DFT results

Pt2Ni3Y in P6/mmm
functional: r2SCAN
d ln M/d ln V: 1.26
bulk modulus of elasticity: 174 GPa

ZnMn2N in C2/m
functional: r2SCAN
d ln M/d ln V: 0.79
bulk modulus of elasticity: 102 GPa

Gd2Ti2O7 in Cmc21
functional: r2SCAN
d ln M/d ln V: 0.03
bulk modulus of elasticity: 143 GPa
experiment: Gd2Ti2O7 (Fd-3m): bulk modulus = 176 GPa (high-pressure X-ray diffraction)

ZnPd9V2 in P4/mmm
functional: r2SCAN
d ln M/d ln V: 1.81
bulk modulus of elasticity: 178 GPa

IrMn5 in Amm2
functional: r2SCAN
d ln M/d ln V: 0.71
bulk modulus of elasticity: 110 GPa

IrAg2CaF8 in P2/m
functional: r2SCAN
d ln M/d ln V: 0.05
bulk modulus of elasticity: 44.9 GPa

Yb2FeC4 in Ibam
functional: r2SCAN
d ln M/d ln V: 0.63
bulk modulus of elasticity: 103 GPa

MnAg6F12 in R-3
functional: r2SCAN+U
d ln M/d ln V: -0.28
bulk modulus of elasticity: 63.5 GPa

Fe4MgP12O36 in P1
functional: r2SCAN+U
d ln M/d ln V: 0.00
bulk modulus of elasticity: 82.5 GPa

Pd6VY in P4/mmm
functional: r2SCAN
d ln M/d ln V: 1.89
bulk modulus of elasticity: 155 GPa

CoYC in P42/mmc
functional: r2SCAN
d ln M/d ln V: 1.25
bulk modulus of elasticity: 134 GPa

Co4CaP2 in P42/mnm
functional: r2SCAN
d ln M/d ln V: 4.17
bulk modulus of elasticity: 121 GPa

Cr4GaSe8 in F-43m
functional: r2SCAN
d ln M/d ln V: 0.55
bulk modulus of elasticity: 56.5 GPa

SnCo2FeN in P4/mmm
functional: r2SCAN
d ln M/d ln V: 1.80
bulk modulus of elasticity: 184 GPa

Co16Hf6Ge7 in Fm-3m
functional: r2SCAN
d ln M/d ln V: 2.30
bulk modulus of elasticity: 186 GPa

Zn15Cr in P-6m2
functional: r2SCAN
d ln M/d ln V: 0.51
bulk modulus of elasticity: 94.5 GPa

CoGeON in P4/mmm
functional: r2SCAN
d ln M/d ln V: 0.43
bulk modulus of elasticity: 175 GPa

AlAu3V12 in Pmmm
functional: r2SCAN
d ln M/d ln V: 4.36
bulk modulus of elasticity: 148 GPa

Sn2Zr3Sc in P-4m2
functional: r2SCAN
d ln M/d ln V: 1.31
bulk modulus of elasticity: 97.2 GPa

Pt8Rh2Cr in C2/m
functional: r2SCAN
d ln M/d ln V: 3.85
bulk modulus of elasticity: 243 GPa

strontium molybdate(IV) (SrMoO3) in P4/mmm
functional: r2SCAN+U
d ln M/d ln V: 0.81
bulk modulus of elasticity: 181 GPa

IrCo3Sc2 in R-3m
functional: r2SCAN
d ln M/d ln V: 0.94
bulk modulus of elasticity: 159 GPa

InCo2Hf2 in P4/mbm
functional: r2SCAN
d ln M/d ln V: 1.34
bulk modulus of elasticity: 130 GPa

V2Mn3Si3O12 in P-1
functional: r2SCAN+U
d ln M/d ln V: 0.02
bulk modulus of elasticity: 161 GPa